HSEsol predicts that ordered InGa₀.₅Al₀.₅Se₃(110) (C2/c, No. 15) (8.7 Å thick film) has a calculated E_g^dir of 2.234 eV. HSE12s+SOC gives a (001) film of Lu2ZrO5 (about 11 Å thick (on the ordered crystal's own axes), with La for the outermost Lu) a calculated E_g^dir of 3.275 eV. Experimentally, bulk CuSe2Cl (P21/c) has a band gap of 1.45 eV. r2SCAN+D3(BJ) gives a sheet of CuSe2Cl (P21/c) (5 layers) a calculated E_g^dir of 0.879 eV. DFT-r2SCAN predicts that Pb6S2SeTe3 (C2/m) has a calculated E_g^dir of 0.895 eV. Experimentally, Ga2Te5 (I4/m) has a smallest direct gap of 1.36 eV (film, optical absorption corrected for scattering). r2SCAN+D3(BJ) predicts that a nanosheet of digallium pentatelluride (Ga₂Te₅) (C2/m, No. 12) (1-layer-thick film) has a calculated E_g^dir of 1.150 eV. r2SCAN+rVV10 gives a nanosheet of AcOSbSe₂ (P4/nmm, No. 129) (1-layer-thick film) a calculated E_g^dir of 0.231 eV. rVV10 gives a nanosheet of I₆Li₂Pd (P3̄1m, No. 162) (2-layer slab) a calculated E_g^dir of 0.673 eV. HSEsol+SOC gives the (11-20) surface of SrPtO3 (R-3) (8.3 Å film) a calculated E_g^dir of 2.280 eV. DFT-HSE06 predicts that Pb₄SSe₄Sn(010) (C2/m, No. 12) (8.5 Å thick film) has a calculated E_g^dir of 1.547 eV. HSEsol predicts that a thin film exposing the (010) face of thallium fluoride (TlF) (~9 Å thick, outermost Tl replaced by In) has a calculated E_g^dir of 3.069 eV. In the lab, bulk AgInSe2 (I-42d) shows a band gap of 1.19 eV (optical transmission edge). r2SCAN+rVV10 gives the (100) face of silver indium selenide (AgInSe₂) (Pna2₁, No. 33) (14.6 Å thick film) a calculated E_g^dir of 0.943 eV. HSE06+D3 gives Bi₂In₃SbTe₉ (Cm, No. 8) a calculated E_g^dir of 0.833 eV. rev-vdW-DF2 gives Br₅Na₃Tl₂(100) (C2/m, No. 12) (18.9 Å thick film) a calculated E_g^dir of 3.160 eV. DFT-HSE06 gives the (110) face of cadmium polonide (CdPo) (F4̄3m, No. 216) (11.8 Å thick film) a calculated E_g^dir of 1.166 eV. DFT-HSE06 gives SrCa4O5 (C2/m) a calculated E_g^dir of 5.479 eV. DFT-HSE06 predicts that a thin film exposing the (110) face of radium telluride (RaTe) (~13 Å thick, outermost Ra replaced by Ba) has a calculated E_g^dir of 1.987 eV. Experiment gives bulk Al2S3 (α, P61) a band gap of 4.1 eV (300 K). HSE12 predicts that the (100) face of aluminum sulfide (Al₂S₃) (C2/m, No. 12) (14.9 Å thick film) has a calculated E_g^dir of 3.122 eV. Experimentally, bulk TeO2 (alpha-TeO2 (paratellurite), P41212) has a smallest direct gap of 3.79 eV (powder, diffuse reflectance spectroscopy). HSEsol+SOC gives the (010) face of tellurium dioxide (TeO₂) (Fdd2, No. 43) (13.2 Å thick film) a calculated E_g^dir of 4.677 eV. As measured, bulk Ag2SO3 (P21/c) has an optical gap of 3.31 eV (powder, UV-vis diffuse reflectance). HSE12 predicts that the (001) face of silver sulfite (Ag₂SO₃) (P2₁/c, No. 14) (14.1 Å thick film) has a calculated E_g^dir of 4.579 eV. BEEF-vdW predicts that AuBa₂N(112̄0) (R3m, No. 160) (6.0 Å thick film) has a calculated E_g^dir of 0.501 eV. HISS+SOC predicts that a sheet of GaAlSe3 (Cmc21) (2 layers) has a calculated E_g^dir of 3.245 eV. DFT (LDA) gives H₂HfTe(112̄0) (R3m, No. 160) (8.9 Å thick film) a calculated E_g^dir of 0.772 eV. HISS gives NbO₅V (P2₁/m, No. 11) a calculated E_g^dir of 4.552 eV. SCAN predicts that KCO₂H(100) (Cmcm, No. 63) (8.8 Å thick film) has a calculated E_g^dir of 4.750 eV. DFT-PBEsol gives AsGa₃P₂ (Cc, No. 9) a calculated E_g^dir of 1.323 eV. HSE12 gives Cu₂MgSSe₃Si(010) (Cm, No. 8) (4.0 Å thick film) a calculated E_g^dir of 3.698 eV. HSE03+SOC gives Cs₂NaO₄V (P2₁/m, No. 11) a calculated E_g^dir of 5.396 eV. HSEsol predicts that Cu₂SSe₃SiZn(010) (Cm, No. 8) (7.7 Å thick film) has a calculated E_g^dir of 2.283 eV. DFT-HSE06 predicts that a thin film exposing the (112̄0) face of ordered K₀.₅Na₀.₅GeAs (~8 Å thick, outermost Na replaced by Li) (remark: doubtful: the cells may differ in a second way, such as a distortion that only some of them made, so their differences needn't come from the stated change) has a calculated E_g^dir of 1.438 eV. HSE12s gives the (110) surface of ScCuSe2 (C2/m) (11.1 Å film) a calculated E_g^dir of 2.312 eV. HSE06+D3(BJ) predicts that Sn2S3Te (Pmc21) (remark: doubtful) has a calculated E_g^dir of 0.309 eV. SG4 gives Cd₂MgSTe₂(112̄0) (P3m1, No. 156) (6.6 Å thick film) a calculated E_g^dir of 1.833 eV.